DFT results

CrFeRhGe (space group F-43m) | r2SCAN | volume: 12.6 A^3/atom
lead gallium oxide (Pb2Ga2O5) (space group Immm) | r2SCAN | volume: 21.5 A^3/atom
hafnium titanium carbide (HfTi5C4) (space group P3m1), 8 GPa | HSE06 | volume: 12.0 A^3/atom
Si3Sb4 (space group P-43m) | WC | volume: 27.2 A^3/atom
silver bismuth oxide (Ag3BiO4) (space group Aem2) | PBEsol | volume: 14.3 A^3/atom
BeCu2SiTeSe3 (space group P1), ordering with P1 symmetry, 67% of pairs unlike | PET-OMat-S (machine-learned potential) | volume: 21.4 A^3/atom
Nb4ZrC4 (space group I4/m) | PBEsol | volume: 12.5 A^3/atom
C2H10N2OSe3W (space group P2_1/c) | PET-OMat-S+D3(BJ) (machine-learned potential) (remark: doubtful: it relaxed to a cell whose proportions differ from the given one's by over 8%) | volume: 12.2 A^3/atom
Ge2Si3C7 (space group Amm2), 2 GPa | r2SCAN+rVV10 | volume: 12.9 A^3/atom
Ag2B2SSe3 (space group C2), ordering with C2 symmetry, 50% of pairs unlike | HSE06 | volume: 18.2 A^3/atom
hafnium titanium zirconium silicide (HfTiZr4Si4) (space group P4/m) | r2SCAN | volume: 18.1 A^3/atom
Cu4AuSn intermetallic (space group C2) | HSE06 | volume: 14.6 A^3/atom
barium zirconium titanium oxide (Ba3ZrTi2O9) (space group Amm2) | PET-OMat-S+D3(BJ) (machine-learned potential) | volume: 13.6 A^3/atom
A-type Y2O3 (space group P-3m1), -3.6% uniaxial strain along [1-100] | r2SCAN | volume: 13.5 A^3/atom; vs observed: unstrained Y2O3 (Ia-3): volume 15.07 Å³/atom (298 K, diffraction)
titanium ruthenium tin germanide (Ti4Ru8SnGe3) (space group Pm-3m) | r2SCAN | volume: 14.2 A^3/atom
CoIn2Si2 (space group C2/m) | PBEsol | volume: 17.0 A^3/atom
zirconium telluride (Zr5Te4) (space group I4/m), [100] axis strained uniaxially by +1% | CHGNet 0.3.0 (machine-learned potential) | volume: 25.9 A^3/atom; vs observed: unstrained Zr5Te4 (I4/m): volume 24.74 Å³/atom (293 K, diffraction)
GeSe (space group F-43m) | LDA | volume: 29.1 A^3/atom; vs observed: GeSe (Pnma): volume 22.57 Å³/atom (diffraction)
Mg2ScAs2 (space group P-3m1), -3% biaxial strain in the (10-10) plane | r2SCAN+D3(BJ)-ATM | volume: 19.8 A^3/atom
strontium bismuth iodide (Sr2BiI) (space group R-3m) | r2SCAN | volume: 41.3 A^3/atom
MnCoGe (space group Pnma) | CHGNet 0.3.0 (machine-learned potential) | volume: 13.1 A^3/atom
hcp Ru, (0001) plane strained biaxially by +0.8% | MS-PBEl | volume: 13.6 A^3/atom; vs observed: unstrained Ru (P63/mmc): volume 13.57 Å³/atom (diffraction)
Bi2Se2ICl (space group P3m1) | rev-vdW-DF2 | volume: 32.1 A^3/atom
scandium telluride (Sc2Te3) (space group Fddd), (100) plane strained biaxially by +0.5% | vdW-DF2 | volume: 33.1 A^3/atom; vs observed: unstrained Sc2Te3 (Fddd): volume 29.41 Å³/atom (298 K, diffraction)
Cs3SeO4F (space group I4/mcm) | SevenNet-0 (machine-learned potential) | volume: 23.7 A^3/atom
Al5P2AsSb2 (space group Imm2) | r2SCAN | volume: 24.3 A^3/atom
Nb6AlGa intermetallic (space group Pm-3) | AM05 | volume: 17.0 A^3/atom
RbKCdTe (space group F-43m) | PET-MAD-S 1.6 (machine-learned potential) | volume: 38.5 A^3/atom
KVF2Cl2 (space group P4/mmm) | r2SCAN | volume: 20.3 A^3/atom
KSrCO3F (space group P-6m2), -3% biaxial strain in the (0001) plane | PBEsol | volume: 15.2 A^3/atom; vs observed: unstrained KSrCO3F (P-6m2): volume 16.07 Å³/atom (293 K, diffraction)
MnZnCd2In3 intermetallic (space group C2/m) | MACE-MPA-0 (machine-learned potential) | volume: 23.1 A^3/atom
Zr2Se3Te (space group C2/m), [010] axis strained uniaxially by +0.5% | rev-vdW-DF2 | volume: 26.6 A^3/atom